Calculated properties

crystal & space group & case & experiment & theory & remark & result \\
\hline
zincblende TeZn & - & - & volume = 28.08 Å³/atom (diffraction) & SevenNet-0 (machine-learned potential) & - & average volume per atom 29.6 Å^3/atom \\
AuAs3 & P4/mmm & - & - & optB88-vdW & doubtful: it includes the strain energy of another functional's geometry & E$_{form}$ 0.13 eV atom⁻¹ \\
CdMg$_{2}$O$_{4}$Zn & P4/mmm & - & - & PET-MAD-S 1.6 (machine-learned potential) & without LO-TO splitting & top zone-centre optical mode 576 cm^-1 \\
Ag$_{2}$AuIn$_{2}$ & Aea2 & at 2 GPa & - & PET-OMAD-S (machine-learned potential) & - & average volume per atom 20.1 Å^3/atom \\